{"formula": "C1 Na6 Te1", "sg": "P-6m2, no. 187", "xc": "DFT (LDA)", "E_f [eV atom⁻¹]": 0.3}
{"formula": "Ba2 Si3", "sg": "Imm2, no. 44", "xc": "DFT-PBEsol", "N(E) within ~0.2 eV of E_F [states/eV per atom]": 0.611}
{"formula": "Cu3 Mg1 S2 Se2", "sg": "P3m1, no. 156", "xc": "PBE+D3(BJ)", "N(E) within ~0.2 eV of E_F [states/eV per atom]": 0.604}
{"formula": "Ga7P5As2", "sg": "R3m", "case": "+3% biaxial strain in the (10-10) plane", "xc": "DFT-PBE", "mean atomic volume [Å3/atom]": 23}
{"formula": "Ba3 O9 Ti2 Zr1", "sg": "Pmm2, no. 25", "case": "at a pressure of 5 GPa", "xc": "DFT-PBEsol", "maximum distance from O to its first-shell neighbors [Å]": 2.108, "relative change in volume ΔV/V_0 [%]": -3.144}
{"formula": "rutile GeO2", "sg": "P42/mnm", "xc": "DFT-r2SCAN", "remark": "doubtful: it includes the strain energy of another functional's geometry", "ΔE relative to P3221 [meV per atom]": -91.84}
{"formula": "AlB2-type ThAl₂", "case": "[0001] axis strained uniaxially by +2.4%", "xc": "MACE-MPA-0 (machine-learned potential)", "strain energy E_s [meV per atom]": 2.533, "stress along the uniaxial loading direction (positive for tension) [GPa]": 1.546}
{"formula": "cubic spinel zinc gallate", "case": "uniaxially strained by +3.6% along [111], zero transverse strain", "xc": "DFT (LDA)", "theoretical minimum vertical band gap [eV]": 2.434}
{"formula": "Ge1 Hf3 O8", "sg": "Cmmm, no. 65", "xc": "DFT-PBE", "electron effective mass [m_0]": 0.55}
{"formula": "CoCu3", "sg": "Cmmm", "xc": "PET-OMat-S (machine-learned potential)", "mean atomic volume [Å3/atom]": 12}
{"formula": "As2 In3 P1", "sg": "Imm2, no. 44", "xc": "DFT-PBE", "remark": "doubtful", "polycrystalline shear modulus in the Voigt-Reuss-Hill approximation [GPa]": 26.26, "polycrystalline Young's modulus (Hill) [GPa]": 67.39, "ν_VRH": 0.283, "empirical Vickers hardness estimate [GPa]": 3.965, "polycrystalline P-wave velocity [km/s]": 4.127, "polycrystalline transverse sound velocity [km/s]": 2.269}
{"formula": "Ga4 S3 Se1", "sg": "P3m1, no. 156", "case": "[1-100] axis strained uniaxially by -1.2%", "xc": "PBE+D3(BJ)", "unit-cell edge length a [Å]": 3.619, "length of lattice vector c [Å]": 15.62, "mass per unit volume [g/cm^3]": 4.225, "average distance from each atom to its closest neighbor [Å]": 2.378, "distance from selenium to the closest atom in its first coordination shell [Å]": 2.440, "maximum distance from Se to its first-shell neighbors [Å]": 2.445}
{"formula": "calcium diazenide", "sg": "I4/mmm, no. 139", "xc": "PBE+D3(BJ)", "theoretical band-gap energy [eV]": 0.0}
{"formula": "In1 Pd1 Sn4 Y2", "sg": "P4/mmm, no. 123", "case": "uniaxially strained by +3% along [110], zero transverse strain", "xc": "DFT-PBEsol", "N(E) within ~0.2 eV of E_F [states/eV per atom]": 0.508, "strain energy E_s [meV per atom]": 6.461, "stress along the uniaxial loading direction (positive for tension) [GPa]": 2.933}
{"formula": "O5 Sn1 W1", "sg": "I4mm, no. 107", "case": "at a pressure of 6 GPa", "xc": "DFT-r2SCAN", "theoretical band-gap energy [eV]": 2.5}
{"formula": "Al4 Cd1 O7", "sg": "C2/c, no. 15", "case": "[100] axis strained uniaxially by -1.2%", "xc": "rSCAN", "theoretical band-gap energy [eV]": 3.8}
{"formula": "vacancy-ordered double perovskite Cs2TeCl6", "sg": "Fm-3m", "case": "+2% biaxial strain in the (001) plane", "xc": "HSE06@PBE", "theoretical band-gap energy [eV]": 3.4, "observed": "unstrained Cs2TeCl6 (Fm-3m): optical gap = 2.51 eV (powder, optical absorption edge)"}
{"formula": "Mo1 N2 Zr1", "sg": "Pmm2, no. 25", "xc": "SevenNet-0 (machine-learned potential)", "E_f [eV atom⁻¹]": -0.9}
{"formula": "Ge2 O6 Si1 Zr1", "sg": "Amm2, no. 38", "xc": "SCAN", "theoretical band-gap energy [eV]": 2.9}
{"formula": "Mo1 P3 Ta1 W1", "sg": "Amm2, no. 38", "case": "[100] axis strained uniaxially by +2.4%", "xc": "WC", "N(E) within ~0.2 eV of E_F [states/eV per atom]": 0.434}
{"formula": "Ag1 Mg2 Pd1", "sg": "P4/mmm, no. 123", "case": "+2.4% biaxial strain parallel to (110)", "xc": "PET-OMat-S (machine-learned potential)", "mean atomic volume [Å3/atom]": 18}
{"formula": "Nb1 Ti9", "sg": "P-6m2, no. 187", "xc": "DFT-PBEsol", "mean atomic volume [Å3/atom]": 17}
{"formula": "Al1 Cu1 S1 Se1", "sg": "R3m, no. 160", "case": "-2.25% biaxial strain parallel to (11-20)", "xc": "PBEsol+D3(BJ)", "strain energy E_s [meV per atom]": 7.476, "average in-plane stress (σ_xx + σ_yy)/2 (tensile > 0) [GPa]": -2.609}
{"formula": "Cd1 S2 Zn1", "sg": "P-4m2, no. 115", "xc": "DFT-PBEsol", "remark": "without LO-TO splitting", "highest phonon wavenumber at q = 0 (without LO–TO splitting) [cm⁻¹]": 307}